Simulation summary

rhombohedral W$_2$Si$_3$C$_5$ in R3m; r²SCAN (remark: without LO-TO splitting); ω$_{max}$(Γ): 854 cm^-1
NiPd4Al5 in P4/mmm; PBEsol; bulk modulus K: 171 GPa
trigonal RuCuAl in P$\bar{3}$m1; SevenNet-0 (machine-learned potential); mean atomic volume: 13.1 Å^3/atom
rock-salt TiC in Fm-3m; PET-OMat-S (machine-learned potential); mean atomic volume: 10.2 Å^3/atom; vs experimental value: volume = 10.13 Å³/atom (diffraction)
tetragonal InAl$_2$P$_3$ in I$\bar{4}$m2, ε_[001] = +1%, uniaxial; PBEsol (remark: without LO-TO splitting); ω$_{max}$(Γ): 429 cm^-1
rhombohedral GaAl$_2$B$_2$As$_5$ in R3m; HSE06; mean atomic volume: 19.0 Å^3/atom
orthorhombic BaO$_2$ in Cmcm; sX-LDA; calculated bandgap energy: 3.93 eV
hexagonal NiCu$_2$Sn$_2$ in P$\bar{6}$m2; HSE06; calculated bandgap energy: 0.00 eV
LaZnSi in P63/mmc; HSE06; lowest q = 0 optical phonon frequency ν$_{opt}$ (minus sign if imaginary): 103.0 cm^-1
C15 NbCr$_2$, +1.5% equibiaxial strain in (001); BEEF-vdW; calculated bandgap energy: 0.00 eV
LiNa3I4 in I-42m; PET-MAD-S 1.6 (machine-learned potential); enthalpy of formation: -1.52 eV per atom
rock-salt PbTe in Fm-3m, +2.25% uniaxial strain along [110], other dimensions held; GFN1-xTB (tight binding); strain energy E$_s$: 7.821 meV/atom; tension-positive uniaxial stress: 3.609 GPa
tetragonal Cd$_3$Au$_2$Zn in P4/mmm; LAK; DOS near E$_F$ (about ±0.2 eV): 0.269 states/eV per atom
Nb3Mo2Rh in P4/mmm; r²SCAN; DOS near E$_F$ (about ±0.4 eV): 0.662 states/eV per atom; highest zone-center phonon frequency of the computed cell: 261.4 cm^-1
cubic Fe$_3$Ge in Pm$\bar{3}$n; AM05 (remark: doubtful: it includes the strain energy of another functional's geometry); enthalpy of formation: -0.12 eV per atom
rhombohedral Cu$_2$Ge$_3$S$_2$Se$_3$ in R3m, at 0.5 gigapascals; PBEsol; lowest q = 0 optical phonon frequency ν$_{opt}$ (minus sign if imaginary): -46.21 cm^-1
Pd7Ag in Fm-3m; GFN1-xTB (tight binding); mean atomic volume: 16.2 Å^3/atom
tetragonal Mg$_2$WCu$_3$ in P4/mmm; r²SCAN; mean atomic volume: 14.4 Å^3/atom
cubic CuInAl$_4$O$_8$ in F$\bar{4}$3m; r²SCAN; unit-cell edge length a: 8.219 angstrom; ρ: 4.956 g/cm³; average distance from each atom to its closest neighbor: 1.930 angstrom; average distance from Al to its 6 nearest neighbors: 1.924 angstrom
tetragonal Pd$_4$GeSi in P4/mmm; WC; calculated bandgap energy: 0.00 eV
C16 NiZr$_2$ in I4/mcm; HSE06; DOS near E$_F$ (about ±0.4 eV): 0.749 states/eV per atom
trigonal CoIn$_2$SnBi in P3m1; r²SCAN; ρ: 8.289 g/cm³; average distance from each atom to its closest neighbor: 2.715 angstrom; unit-cell edge length a: 4.201 angstrom; c-axis length: 8.076 angstrom; average of the 7 shortest interatomic distances from the Co site: 2.654 angstrom
monoclinic Si$_4$Ge$_2$SnC in Cm; HSE06; mean atomic volume: 19.9 Å^3/atom
CdAg2TiS4 in I-4; DD-RSH-CAM+SOC; calculated smallest direct gap: 3.035 eV
tetragonal AlMoPt$_6$ in P4/mmm; TPSS (remark: doubtful: it includes the strain energy of another functional's geometry); enthalpy of formation: -0.45 eV per atom
monoclinic AuGaSe$_2$O$_8$ in C2/m; RPA@r²SCAN; enthalpy of formation: -0.83 eV per atom
Be2Cd2STe3 in Pmm2, on the lattice of Be2Hg2STe3; HSE06; calculated smallest direct gap: 1.902 eV
trigonal ScGaAl$_2$N$_4$ in P3m1; PBEsol; mean atomic volume: 11.6 Å^3/atom
rhombohedral Sn$_2$Ge$_2$SeTe$_3$ in R3m; TASK; calculated bandgap energy: 0.68 eV
monoclinic PtAu$_3$ in C2/m, +2.4% equibiaxial strain in (001); PBEsol (remark: doubtful: the average over energy may be far from the value at the Fermi level itself, and can even change the other way); DOS near E$_F$ (about ±0.2 eV): 0.383 states/eV per atom
monoclinic Sr$_2$LuWO$_6$ in C2/m; r²SCAN; lowest q = 0 optical phonon frequency ν$_{opt}$ (minus sign if imaginary): 71.63 cm^-1
K2NaP in F-43m; PBEsol (remark: without LO-TO splitting); ω$_{max}$(Γ): 165 cm^-1